Simulation summary

Compound & Symmetry & observed & Method & Mean atomic volume [Å3/atom] \\
\hline
GeLi$_{2}$Pd & F$\bar{4}$3m, cubic & - & DFT-r2SCAN & 13.7 \\
Ga$_{7}$In$_{2}$Lu$_{3}$O$_{18}$ & Cm, monoclinic & - & DFT-r2SCAN & 12.3 \\
Nb2FeH2 & I4/mmm & - & DFT-r2SCAN & 10.7 \\
LiTlSe & P4/nmm & - & DFT-HSE06 & 25.1 \\
O$_{3}$Rh$_{2}$ & Pbcn, orthorhombic & - & DFT-r2SCAN & 10.2 \\
B$_{6}$Nb$_{3}$Ni$_{2}$Rh$_{4}$ & P1, triclinic & - & DFT-r2SCAN & 10.7 \\
AcAu$_{3}$PbRa & P3m1, trigonal & - & DFT-PBEsol & 28.9 \\
chalcopyrite GaLiSe$_{2}$ & - & GaLiSe2 (Pna21): volume 22.98 Å³/atom (diffraction) & r2SCAN+rVV10 & 23.0 \\